Computed values

- SnMn₆GeC₂ (space group P4/mmm): DFT (r2SCAN) largest atomic spin magnetic moment 2.862 μ_B
- Y₂La₄O₉ (space group C2/m): LDA (VWN) conduction-band effective mass 1.25 m₀
- Ag3Zn3Si2 (space group Pmm2): r²SCAN+SOC density of states N(E) averaged over approximately E_F ± 0.2 eV 0.294 states/eV per atom
- MoWSe₄ (space group P6̄m2): GW (G0W0@PBE) calculated band gap E_g 1.4 eV; vs experiment: Mo0.5W0.5Se2 (monolayer, P63/mmc): optical gap 1.57 eV (monolayer, 300 K, photoluminescence)
- RuZrSr₂O₆ (space group I4/m), (001)-plane biaxial strain: -2%: MACE-MPA-0 (machine-learned potential) energy difference ΔE with respect to the unstrained lattice 8.791 meV atom⁻¹, average in-plane stress (σ_xx + σ_yy)/2 (tensile > 0) -5.316 GPa
- Cu2InGaTe4 (space group I-4), -1.5% uniaxial strain along [001]: PET-MAD-S 1.6+D3(BJ) (machine-learned potential) volume 28 Å3/atom
- Y₂OSe₂, 2D sheet: DFT (PBE) ionisation energy 4.7 eV
- GaAuSSe (space group P3m1), lattice parameters set to AuAlSSe values: DFT (r2SCAN) calculated band gap E_g 0.0 eV